Computed values

AlB₃N₄ (Imm2), at 4 GPa
functional: HSE06@PBE
computed smallest direct gap: 4.274 eV

Y₂ScAlO₆ (yttrium scandium aluminum oxide) (P6̄m2)
functional: HSE
computed smallest direct gap: 4.903 eV

anatase HfO₂ (I4₁/amd), +1% biaxial strain in the (001) plane, other dimensions held
functional: vdW-DF
computed smallest direct gap: 4.523 eV
measured: unstrained HfO2 (phase not stated): smallest direct gap = 5.9 eV

ordered Si₀.₂₅Ge₀.₇₅ (P4̄m2), +3.6% biaxial strain in the (001) plane, other dimensions held
functional: HSE
computed smallest direct gap: 0.634 eV

ordered YIn₀.₅Ga₀.₅O₃ (P6̄m2), on the lattice of Sc2InGaO6
functional: MS2
computed smallest direct gap: 3.069 eV

alpha-GaAsO4 (P3121), -1% biaxial strain in the (0001) plane
functional: HSE06@PBE
computed smallest direct gap: 5.005 eV

zinc-blende ZnSe (F-43m), +1% biaxial strain in the (111) plane
functional: GW (G0W0@LDA)
computed smallest direct gap: 1.696 eV
measured: unstrained ZnSe (F-43m): band gap = 2.69 eV (bulk, UV-Vis absorption)

ordered In₀.₄Al₀.₆P₀.₆As₀.₄ (R3m), +2.4% biaxial strain in the (0001) plane
functional: HSE06+D3(BJ)
computed smallest direct gap: 2.045 eV

ZrSiC₂ (P3m1), on the lattice of NbSiC2
functional: r²SCAN
computed smallest direct gap: 0.746 eV

SiTe₂ (I4̄2d)
functional: revPBE
computed smallest direct gap: 1.576 eV

BaSnHf₂O₆ (barium tin hafnium oxide) (P4/mmm), at 10 GPa
functional: HSE06@PBE
computed smallest direct gap: 4.309 eV

Be₃HgO₄ (beryllium mercury oxide) (I4̄2m)
functional: r²SCAN
computed smallest direct gap: 2.299 eV

ZrGeO₄ (P4̄m2)
functional: TPSS
computed smallest direct gap: 1.119 eV

pyrite RuS₂, on the lattice of NiS2
functional: HSE
computed smallest direct gap: 1.958 eV
measured: unstrained RuS2 (Pa-3): smallest direct gap = 1.85 eV

ordered In₀.₂₅Al₀.₇₅Sb (R3m)
functional: HSE03
computed smallest direct gap: 1.139 eV

BaTiO2S (Pm), -2.4% uniaxial strain along [010], other dimensions held
functional: GW (G0W0@PBEsol)
computed smallest direct gap: 3.452 eV

ordered Sc₀.₆Ga₀.₄N (C2/m), -1.5% biaxial strain in the (001) plane
functional: WC
computed smallest direct gap: 1.407 eV

ZnGeN₂ (R3m)
functional: HSE
computed smallest direct gap: 0.437 eV
measured: ZnGeN2 (orthorhombic, Pna21): band gap = 3.3 eV

CdPbSSe (R3m), +2% biaxial strain in the (10-10) plane
functional: HSE06@PBE
computed smallest direct gap: 1.470 eV

ordered Si₀.₅Ge₀.₅ (Cm)
functional: PBEsol0
computed smallest direct gap: 2.187 eV

Sn₃ZnO₄ (tin zinc oxide) (R3m), at 1 GPa
functional: r2SCAN+rVV10
computed smallest direct gap: 1.692 eV

HfSiO₄ (I4₁/amd)
functional: PBE0
computed smallest direct gap: 8.351 eV

HfSi₃O₈ (P3m1)
functional: GGA-PBEsol
computed smallest direct gap: 4.917 eV

Tl6SiGeF14 (Cmmm), +2.4% biaxial strain in the (100) plane, other dimensions held
functional: r²SCAN
computed smallest direct gap: 3.921 eV

AlTaO₄ (aluminum tantalum oxide) (P4̄2₁m)
functional: mBJ
computed smallest direct gap: 4.922 eV

ordered Cd₀.₅Zn₀.₅O (P3m1), +4.5% biaxial strain in the (0001) plane
functional: GGA-PBE
remark: doubtful: the gap is so narrow that the bands may be crossed or inverted
computed smallest direct gap: 0.096 eV

ordered Sn₀.₂₅Si₀.₂₅Ge₀.₅O₂ (P1̄)
functional: HSE06@PBE
computed smallest direct gap: 3.776 eV

cubic CaTiO₃
functional: PBE0
computed smallest direct gap: 4.656 eV
measured: CaTiO3 (orthorhombic perovskite, Pnma): smallest direct gap = 3.5 eV (Gamma-Gamma, approximate)

Ga3AlAs4 (Amm2), -4.5% uniaxial strain along [001], other dimensions held
functional: HSE06@PBE
computed smallest direct gap: 1.280 eV
measured: Ga0.75Al0.25As (alloy, F-43m): band gap = 1.81 eV (film, 300 K, direct, reflectivity)

NaAu₃S₂ (sodium gold sulfide) (C2/m)
functional: HSE06@PBE
computed smallest direct gap: 2.034 eV

ordered W₀.₅Mo₀.₅S₂ (P3̄m1), +1% biaxial strain in the (0001) plane
functional: DFT-LDA
computed smallest direct gap: 1.409 eV
measured: unstrained W0.5Mo0.5S2 (alloy, 2H, P63/mmc): smallest direct gap = 1.94 eV (80 K, reflectance spectroscopy)

AlSb (F-43m)
functional: HSE
computed smallest direct gap: 2.295 eV
measured: smallest direct gap = 2.3 eV (zincblende, 295 K, critical point E0, electroreflectance)